Calculated properties

We ran derived from the RPA on the spins' coupling (on r2SCAN+U's orbitals) on MnB2O4 (P21/c) and found that its RPA energy of the ferromagnetic state relative to the most stable antiparallel order is 6.1 meV per magnetic atom.
When NaLa(CO3)2 (Pmc21) is calculated with r2SCAN+rVV10, the modulus of rigidity is 24 GPa and the elastic modulus is 62 GPa.
When CsCl-type iron monosilicide is calculated with DFT (r2SCAN), the bulk modulus B is 273 GPa. Experiment gives it a bulk modulus of 225 GPa (powder, experimental equation of state to 67 GPa).
We ran r2SCAN+U, with Gd³⁺ and U = 5 eV on GdBiO3 (Pnma) (U: 5, valence: 3) and found that its Eg (r2SCAN+U, 4f electrons included) is 3.19 eV.
We ran the RPA on formation and cohesion (on r2SCAN's orbitals) on NbMnSi (P-62m) and found that its cohesive energy E_coh from ACFDT-RPA is 5.19 eV per atom.
When the (211) surface of Sr2NiNbO6 (Fm-3m) is calculated with DFT (r2SCAN), the surface energy is 1.31 J m⁻².
When AgPtO2 (P2/m) is calculated with DFT (r2SCAN), the enthalpy of formation is -0.44 eV per atom.
We ran DFT (r2SCAN) on the (11-20) surface of CaAl2Sb2O7 (R32) and found that its surface energy is 0.71 J m⁻².
When CrCoIr2 (Pmm2) is calculated with DFT (r2SCAN), the enthalpy of formation is -0.07 eV per atom.
We ran DFT (r2SCAN) on thorium monosilicide (Fm-3m) and found that its volumetric mass density is 7.80 g cm⁻³, its atomisation energy per atom is 6.01 eV per atom and its total DOS at the Fermi energy is 0.267 per eV per atom. Experimentally, ThSi (Pnma) has a density of 8.962 g/cm³ (X-ray).
We ran DFT (r2SCAN) on ordered Zr0.5Ti0.5NiH3 (Amm2) and found that its volumetric mass density is 5.94 g cm⁻³, its energy relative to competing phases is 7 meV atom⁻¹, its atomisation energy per atom is 3.78 eV per atom and its total DOS at the Fermi energy is 0.27 per eV per atom.
We ran hybrid DFT (HSE06) on spinel zinc indate and found that its calculated electronic band gap is 2.98 eV.
When the (110) surface of CaZrSi2O7 (C2) is calculated with DFT (r2SCAN), the surface energy is 1.51 J m⁻².
When Sr2Mn2O5 (Pbam) is calculated with DFT (r2SCAN), the highest magnetic moment on any atom is 3.06 μ_B, the spontaneous magnetization is 0.00 T and the energy of the lowest non-ferromagnetic order relative to the ferromagnetic state is -82 meV per magnetic atom. In the lab, it shows an ordered moment of 3.44 μB (for Mn, 20 K, neutron powder diffraction).
When Er3Co2Ga4 (P-6) is calculated with DFT (r2SCAN) (remark: 4f moments left out; the magnetic order is undecided), the total magnetic moment per atom is 0.09 μ_B/atom.
We ran r2SCAN+rVV10 on Sr2Cu(HSeO3)2(SeO3)2 (P-1) and found that its cell volume per atom is 13.9 Å³/atom.